Simulation summary

| crystal | space group | system | experimental value | method | remark | average volume per atom [Å^3/atom] |
|---|---|---|---|---|---|---|
| CaMnSi | P4/nmm, #129 | uniaxial strain ε = +0.75% along [001] | unstrained CaMnSi (P4/nmm): volume 20.81 Å³/atom (diffraction) | PBE | - | 20.1 |
| layered perovskite Sr2MoO4 | - | - | - | PBE | - | 14.5 |
| EuCaMn4P4 | P2/m, #10 | ε_biax = +1.6% in the (001) plane | - | PBE | - | 17.4 |
| Cr2HfCN2 | I4/mmm | - | - | MACE-MPA-0 (machine-learned potential) | not the ground state | 10.1 |
| InGaN2 | P3m1 | - | - | PET-OMat-S (machine-learned potential) | - | 13.9 |
| Li2CuN | P3m1, #156 | uniaxial strain ε = +1.5% along [11-20] | - | PBEsol | - | 10.8 |
| MnFe3Ni4 | P2/m, #10 | ε_biax = +1.5% in the (001) plane | - | CHGNet 0.3.0 (machine-learned potential) | - | 11.5 |
| La2TiFeO6 | R-3, #148 | - | - | PBEsol | - | 12.0 |
| Cu2PdSn | Fm-3m, #225 | - | - | PBEsol | - | 14.5 |
| SiGe | Imm2 | +0.8% uniaxial strain along [100] | - | PET-MAD-S 1.6 (machine-learned potential) | - | 21.5 |
| PdNiSn2 | P21/m | - | - | PBE | - | 19.1 |
| GeSiO4 | P2_1/c, #14 | - | - | rigid-ion Morse (force field) | - | 8.9 |
| Cu3Au-type PaIr3 | - | ε_biax = +1.2% in the (001) plane | unstrained PaIr3 (Pm-3m): volume 16.57 Å³/atom (diffraction) | r2SCAN | - | 17.0 |
| Al2PAs | R3m | at 8 GPa | - | LAK | - | 20.3 |
| lead titanate | Amm2, #38 | - | PbTiO3 (P4mm): volume 12.62 Å³/atom (298 K, diffraction) | PET-OMAD-S (machine-learned potential) | - | 12.4 |
| Pb2ZrTaO6 | P4/mmm, #123 | ε_biax = -2.25% in the (001) plane | - | PBEsol | - | 13.3 |
| ZnGeN2 | R-3m | - | ZnGeN2 (Pna21): volume 11.40 Å³/atom (diffraction) | LDA | - | 9.2 |
| Pb2ZrSnO6 | R3m, #160 | - | - | SevenNet-l3i5 (machine-learned potential) | - | 14.8 |
| GaVC2 | Cm, #8 | - | - | PBEsol | - | 11.8 |
| HfAlC2 | R-3m, #166 | ε_biax = +1% in the (0001) plane | - | LAK | - | 11.4 |
| WNbS2Se2 | P3m1, #156 | - | - | optB88-vdW | - | 20.7 |
| TaNbCN | R3m | +1% biaxial strain in the (10-10) plane | - | PBE | - | 11.3 |
| rock-salt NaF | Fm-3m | - | volume 12.44 Å³/atom (303 K, diffraction) | PBEsol | - | 12.5 |
| Cs2AlGaS4 | C2, #5 | - | - | PET-OMat-S (machine-learned potential) | - | 32.8 |
| Zn2SnGeO6 | R3, #146 | ε_biax = -2.4% in the (0001) plane | - | optB88-vdW | - | 10.8 |
| Cd5HgS3Te3 | P3m1, #156 | - | - | MACE-MPA-0 (machine-learned potential) | - | 31.6 |
| Ga3AlAs4 | Pm, #6 | ε_biax = +1% in the (001) plane | - | PET-OMAD-S (machine-learned potential) | - | 23.1 |
| BaAg2ZrTe4 | Cmm2, #35 | under an applied pressure of 2 GPa | - | MACE-MPA-0 (machine-learned potential) | - | 32.8 |
| nickeline (nickel arsenide) | - | ε_biax = -1% in the (0001) plane | unstrained NiAs (P63/mmc): volume 14.07 Å³/atom (diffraction) | PBE | - | 14.4 |
| rutile zinc fluoride | - | ε_biax = +2.4% in the (001) plane | unstrained ZnF2 (P42/mnm): volume 11.56 Å³/atom (293 K, diffraction) | PET-OMAD-S (machine-learned potential) | - | 11.9 |
| WMo2ReS8 | Pmm2, #25 | - | - | r2SCAN+D3(BJ) | - | 17.9 |
| SnGe3Se2S2 | Pm, #6 | - | - | rev-vdW-DF2 | - | 23.2 |